Simulation summary

| compound | space group | system | theory | remark | result | observed |
|---|---|---|---|---|---|---|
| ordered Sn0.5Si0.5O2 | Pmma, no. 51 | 1.5 GPa | GLLB-SC | doubtful | hole eff. mass (directional harmonic avg.) 1.650 mₑ | - |
| Cd3S2Se | Cm, no. 8 | -2.25% isotropic strain within the (100) plane | TPSS | - | hole eff. mass (directional harmonic avg.) 0.330 mₑ | - |
| Li2SrGeS4 | I-42m | +1.6% biaxial strain in the (001) plane | DFT (PBE) | - | hole eff. mass (directional harmonic avg.) 0.730 mₑ | - |
| Lu2O7Si2 | Fd-3m, no. 227 | +0.5% [110] uniaxial strain | DFT (r2SCAN) | doubtful | hole eff. mass (directional harmonic avg.) 1.343 mₑ | - |
| wurtzite InP | - | - | DFT-LDA | - | hole eff. mass (directional harmonic avg.) 0.148 mₑ; shear modulus (VRH average) 33.92 GPa; E_VRH 87.99 GPa; single-crystal elastic constant C11 121.3 GPa; single-crystal elastic constant C12 53.31 GPa | InP (F-43m): shear modulus = 34.3 GPa (isotropic average of measured elastic constants), Young's modulus = 86 GPa; InP (P63mc): hole mass = 0.81 m_e (nanostructure, along c, magneto-photoluminescence up to 29 T) |
| Cd2S2SeZn | Imm2, no. 44 | uniaxially strained by +3% along [100], zero transverse strain | DFT (PBEsol) | - | hole eff. mass (directional harmonic avg.) 0.323 mₑ; energy difference ΔE with respect to the unstrained lattice 5.564 meV per atom; uniaxial stress (tension positive) 2.715 GPa | - |
| Cl4CuGa | P2/m, no. 10 | - | optB88-vdW | doubtful | hole eff. mass (directional harmonic avg.) 5.046 mₑ | - |
| La3Si2N3O4 | Immm | - | DFT (PBE) | - | hole eff. mass (directional harmonic avg.) 0.950 mₑ | - |
| AlO3Y | C2/m, no. 12 | - | DFT (PBE) | doubtful | hole eff. mass (directional harmonic avg.) 1.367 mₑ | - |
| O7Sr2Ta2 | Fd-3m, no. 227 | - | DFT (PBE) | - | hole eff. mass (directional harmonic avg.) 1.373 mₑ | - |
| ordered W0.5Mo0.5S0.75Te1.25 | Pm, no. 6 | +1.5% [100] uniaxial strain | DFT-LDA | - | hole eff. mass (directional harmonic avg.) 1.852 mₑ | - |
| LaNaNbO6Sc | C2/m, no. 12 | +1% [100] uniaxial strain | DFT (PBEsol) | doubtful | hole eff. mass (directional harmonic avg.) 2.747 mₑ | - |
| MgPbSSe | R3m, no. 160 | - | GLLB-SC | - | hole eff. mass (directional harmonic avg.) 1.448 mₑ | - |
| Ge2HfO8Si | Pm, no. 6 | constrained to the HfSn2SiO8 lattice | DFT (r2SCAN) | - | hole eff. mass (directional harmonic avg.) 1.771 mₑ | - |
| AgBF4 | Cmcm | - | DFT (PBE) | doubtful | hole eff. mass (directional harmonic avg.) 4.681 mₑ | - |
| ordered Sc0.5Al0.5N | P4/mmm, no. 123 | +1.6% isotropic strain within the (110) plane | DFT (r2SCAN) | - | hole eff. mass (directional harmonic avg.) 0.329 mₑ; energy difference ΔE with respect to the unstrained lattice 6.729 meV per atom; avg. in-plane stress (+ = tension) 6.794 GPa | - |
| NaNbS2 | P63/mmc, no. 194 | - | DFT (PBE) | - | hole eff. mass (directional harmonic avg.) 0.659 mₑ | - |
| ordered Hf0.25Zr0.75S2 | P-4m2, no. 115 | - | vdW-DF | - | hole eff. mass (directional harmonic avg.) 0.445 mₑ | - |
| cubic O3SnSr | Pm-3m, no. 221 | 4 GPa | DFT (PBEsol) | doubtful | hole eff. mass (directional harmonic avg.) 0.969 mₑ | - |
| Li2ZnNb2O7 | I4/mmm | - | r²SCAN+rVV10 | doubtful | hole eff. mass (directional harmonic avg.) 2.128 mₑ | - |
| wurtzite SnC | P63mc | +0.75% biaxial strain in the (0001) plane | DFT (PBEsol) | - | hole eff. mass (directional harmonic avg.) 0.246 mₑ; energy difference ΔE with respect to the unstrained lattice 1.820 meV per atom; avg. in-plane stress (+ = tension) 2.398 GPa | - |
| CO6Si2 | C2, no. 5 | uniaxially strained by +2% along [010], zero transverse strain | DFT (PBE) | - | hole eff. mass (directional harmonic avg.) 2.671 mₑ; energy difference ΔE with respect to the unstrained lattice 1.805 meV per atom; uniaxial stress (tension positive) 3.297 GPa | - |
| S2Si | P6222, no. 180 | - | DFT (PBE) | - | hole eff. mass (directional harmonic avg.) 1.016 mₑ | - |
| AlGaO3 | Pnma, no. 62 | constrained to the ScGaO3 lattice | DFT (PBEsol) | doubtful | hole eff. mass (directional harmonic avg.) 1.030 mₑ | - |
| high cristobalite (O2Si) | - | 4.5 GPa | MS2 | doubtful | hole eff. mass (directional harmonic avg.) 1.549 mₑ | - |
| Hf3GeSi2N8 | Pm | - | GLLB-SC | doubtful | hole eff. mass (directional harmonic avg.) 3.766 mₑ | - |
| ordered Ga0.5Al0.5N | Cm, no. 8 | -0.5% [010] uniaxial strain | DFT (PBEsol) | - | hole eff. mass (directional harmonic avg.) 0.632 mₑ; energy difference ΔE with respect to the unstrained lattice 0.280 meV per atom; uniaxial stress (tension positive) -1.534 GPa | - |
| AlGaInP3 | Imm2, no. 44 | constrained to the InGaAlAs3 lattice | PBEsol+D3(BJ) | - | hole eff. mass (directional harmonic avg.) 0.165 mₑ | - |
| Al3BP4 | R3m, no. 160 | - | SCAN | - | hole eff. mass (directional harmonic avg.) 0.362 mₑ | - |
| gamma-MgH2 | Pbcn | -2% biaxial strain in the (001) plane | TPSS | - | hole eff. mass (directional harmonic avg.) 1.504 mₑ | - |
| O2Ti | P3221, no. 154 | - | GFN1-xTB (tight binding) | - | hole eff. mass (directional harmonic avg.) 2.647 mₑ | O2Ti (anatase, I41/amd): hole mass = 0.8 m_e |
| SnSi2C3 | I-4m2 | -1.2% biaxial strain in the (001) plane | SCAN | - | hole eff. mass (directional harmonic avg.) 0.429 mₑ; energy difference ΔE with respect to the unstrained lattice 4.128 meV per atom; avg. in-plane stress (+ = tension) -4.613 GPa | - |